Simulation summary

When Mn4Rh4Ir3RuSi4 in P-43m, no. 215 is calculated with MACE-MPA-0 (machine-learned potential), the longitudinal wave velocity of the polycrystalline aggregate is 5.337 km/s, the polycrystalline shear wave velocity is 2.385 km/s and the Debye characteristic temperature from elastic data is 337.5 K. When intermetallic BaAg4Sn in F-43m, no. 216 is calculated with DFT-PBEsol, the longitudinal wave velocity of the polycrystalline aggregate is 3.485 km/s, the polycrystalline shear wave velocity is 1.724 km/s and the Debye characteristic temperature from elastic data is 206.4 K. We ran DFT-PBEsol on intermetallic RhZn7 in Fm-3m, no. 225 (in the RhPd7 lattice) and found that its longitudinal wave velocity of the polycrystalline aggregate is 4.072 km/s, its polycrystalline shear wave velocity is 2.007 km/s and its Debye characteristic temperature from elastic data is 275.9 K. When intermetallic MoAg7 in I4/mmm, no. 139 is calculated with DFT (r2SCAN) (remark: not the ground state), the longitudinal wave velocity of the polycrystalline aggregate is 3.756 km/s, the polycrystalline shear wave velocity is 1.754 km/s and the Debye characteristic temperature from elastic data is 225.8 K. When intermetallic Sc2FeIr in P4/mmm, no. 123 is calculated with DFT-PBEsol, the longitudinal wave velocity of the polycrystalline aggregate is 5.160 km/s, the polycrystalline shear wave velocity is 2.785 km/s and the Debye characteristic temperature from elastic data is 370.9 K. When intermetallic MgTiFe4 in F-43m, no. 216 is calculated with DFT-PBEsol (remark: doubtful), the longitudinal wave velocity of the polycrystalline aggregate is 6.611 km/s, the polycrystalline shear wave velocity is 3.746 km/s and the Debye characteristic temperature from elastic data is 536.1 K. When intermetallic IrPt in R-3m, no. 166 is calculated with DFT (r2SCAN), the longitudinal wave velocity of the polycrystalline aggregate is 4.834 km/s, the polycrystalline shear wave velocity is 2.510 km/s and the Debye characteristic temperature from elastic data is 340.8 K. We ran DFT-PBEsol on the strontium yttrium gold sulfide SrYAuS3 in Cmcm, no. 63 and found that its longitudinal wave velocity of the polycrystalline aggregate is 3.806 km/s, its polycrystalline shear wave velocity is 1.776 km/s and its Debye characteristic temperature from elastic data is 212.7 K. We ran MACE-MPA-0 (machine-learned potential) on intermetallic HfFeRhIn in F-43m, no. 216 and found that its longitudinal wave velocity of the polycrystalline aggregate is 4.548 km/s, its polycrystalline shear wave velocity is 2.425 km/s and its Debye characteristic temperature from elastic data is 318.0 K. When Ir7Ga in Fm-3m is calculated with hybrid DFT (HSE06), the longitudinal wave velocity of the polycrystalline aggregate is 5.505 km/s, the polycrystalline shear wave velocity is 3.156 km/s and the Debye characteristic temperature from elastic data is 433.1 K. When the cesium strontium hydride CsSrH3 in Pm-3m, no. 221 is calculated with SevenNet-0 (machine-learned potential), the longitudinal wave velocity of the polycrystalline aggregate is 3.547 km/s, the polycrystalline shear wave velocity is 2.093 km/s and the Debye characteristic temperature from elastic data is 240.4 K. When pyrite-type ruthenium oxide is calculated with MACE-MPA-0 (machine-learned potential), the longitudinal wave velocity of the polycrystalline aggregate is 7.725 km/s, the polycrystalline shear wave velocity is 3.961 km/s and the Debye characteristic temperature from elastic data is 612.6 K. When RuO2 (P42/mnm) is measured, the Debye temperature is 587 K (single crystal, calorimetric, T^3 term of specific heat). We ran MACE-MPA-0 (machine-learned potential) on intermetallic NbWMo2 in Fm-3m, no. 225 and found that its longitudinal wave velocity of the polycrystalline aggregate is 6.365 km/s, its polycrystalline shear wave velocity is 3.213 km/s and its Debye characteristic temperature from elastic data is 422.2 K. We ran DFT (r2SCAN) on intermetallic IrRe3 in Pm-3m, no. 221 and found that its longitudinal wave velocity of the polycrystalline aggregate is 5.669 km/s, its polycrystalline shear wave velocity is 3.180 km/s and its Debye characteristic temperature from elastic data is 431.7 K. We ran DFT-PBEsol on RbV2S2O in P4/mmm, no. 123 and found that its longitudinal wave velocity of the polycrystalline aggregate is 5.398 km/s, its polycrystalline shear wave velocity is 3.188 km/s and its Debye characteristic temperature from elastic data is 402.7 K. When intermetallic VNi5 in F-43m, no. 216 is calculated with SevenNet-l3i5 (machine-learned potential), the longitudinal wave velocity of the polycrystalline aggregate is 5.722 km/s, the polycrystalline shear wave velocity is 2.964 km/s and the Debye characteristic temperature from elastic data is 439.5 K. We ran rev-vdW-DF2 on the sodium calcium thallium germanide NaCaTlGe in F-43m, no. 216 and found that its longitudinal wave velocity of the polycrystalline aggregate is 3.367 km/s, its polycrystalline shear wave velocity is 1.986 km/s and its Debye characteristic temperature from elastic data is 224.1 K. When intermetallic RuCu7 in Fm-3m, no. 225 is calculated with GFN1-xTB (tight binding), the longitudinal wave velocity of the polycrystalline aggregate is 3.752 km/s, the polycrystalline shear wave velocity is 1.646 km/s and the Debye characteristic temperature from elastic data is 230.3 K. We ran PET-OMat-S (machine-learned potential) on intermetallic V7Ni in Im-3m, no. 229 and found that its longitudinal wave velocity of the polycrystalline aggregate is 5.823 km/s, its polycrystalline shear wave velocity is 2.192 km/s and its Debye characteristic temperature from elastic data is 314.5 K. When Th2NAsO in P1, no. 1 is calculated with DFT-PBEsol, the longitudinal wave velocity of the polycrystalline aggregate is 4.906 km/s, the polycrystalline shear wave velocity is 2.736 km/s and the Debye characteristic temperature from elastic data is 337.6 K. When AgW3 in Fm-3m is calculated with EAM (force field) (remark: doubtful: the cell is unstable against strain in DFT), the longitudinal wave velocity of the polycrystalline aggregate is 5.106 km/s, the polycrystalline shear wave velocity is 2.582 km/s and the Debye characteristic temperature from elastic data is 337.5 K. When the strontium tin sulfide SrSnS3 in Pm-3m, no. 221 (12 GPa) is calculated with SevenNet-0 (machine-learned potential), the longitudinal wave velocity of the polycrystalline aggregate is 6.108 km/s, the polycrystalline shear wave velocity is 2.956 km/s and the Debye characteristic temperature from elastic data is 352.8 K. When intermetallic ZrCo2Zn in Fm-3m, no. 225 is calculated with PET-OMat-S (machine-learned potential), the longitudinal wave velocity of the polycrystalline aggregate is 5.436 km/s, the polycrystalline shear wave velocity is 2.922 km/s and the Debye characteristic temperature from elastic data is 406.0 K. We ran PET-OMat-S (machine-learned potential) on ScPtCuAl in F-43m and found that its longitudinal wave velocity of the polycrystalline aggregate is 4.330 km/s, its polycrystalline shear wave velocity is 1.667 km/s and its Debye characteristic temperature from elastic data is 225.0 K.